{"formula": "Mn-Fe-Sn compound Mn2FeSn", "sg": "F-43m", "xc": "LDA", "magnetic moment [μB/atom]": 1.96, "experimental value": "Mn2FeSn (alloy, P63/mmc): saturation moment per atom 1.045 μB (5 K, neutron powder diffraction)"}
{"formula": "GeTe", "sg": "Cmcm", "xc": "r2SCAN+D3(BJ)", "volume per atom [Å³/atom]": 30.9, "experimental value": "GeTe (Fm-3m): volume 26.81 Å³/atom (diffraction)"}
{"formula": "Ni-Ga-Al compound Ni2Ga2Al", "sg": "P-3m1", "case": "under biaxial strain of -1% in the (0001) plane", "xc": "r2SCAN", "remark": "without LO-TO splitting", "maximum zone-center phonon frequency (no LO-TO splitting) [1/cm]": 376}
{"formula": "copper silicide (Cu5Si)", "sg": "P-62m", "case": "uniaxially strained by -1% along [11-20]", "xc": "r2SCAN", "volume per atom [Å³/atom]": 11.5}
{"formula": "CaSiTeO6", "sg": "P-6c2", "case": "+4.5% uniaxial strain along [0001]", "xc": "revM06", "calculated band gap [eV]": 7.51}
{"formula": "AsSb3", "sg": "R-3m", "xc": "PBEsol", "lowest zone-center optical phonon frequency (negative if imaginary) [1/cm]": 43.65}
{"formula": "Ga7P2As4Sb", "sg": "R3m", "xc": "r2SCAN", "lowest zone-center optical phonon frequency (negative if imaginary) [1/cm]": 34.05, "direction-averaged lattice contribution to the thermal conductivity at 300 K [W m⁻¹ K⁻¹]": 23.35, "κph(300 K) perpendicular to the c axis [W m⁻¹ K⁻¹]": 26.64, "κL,c(300 K) [W m⁻¹ K⁻¹]": 16.77, "orientation-averaged phonon thermal conductivity at 300 K for isotopically pure material [W m⁻¹ K⁻¹]": 23.87}
{"formula": "Br4I2Rb2S", "sg": "C2/m", "xc": "DD-r2SCANH", "calculated Eg^dir [eV]": 2.359}
{"formula": "strontium calcium oxide (SrCaO2)", "sg": "I41/amd", "xc": "r2SCAN", "CBM effective mass [mₑ]": 0.54}
{"formula": "ScNbO4", "sg": "C2/m", "xc": "PBEsol", "bulk modulus [GPa]": 165}
{"formula": "CaRu2O6", "sg": "P-31m", "xc": "r2SCAN", "remark": "without LO-TO splitting", "maximum zone-center phonon frequency (no LO-TO splitting) [1/cm]": 650}
{"formula": "orthorhombic SiS2", "sg": "Ibam", "case": "+1.8% shear strain between [100] and [010]", "xc": "HSE06+D3(BJ)", "calculated Eg^dir [eV]": 4.264}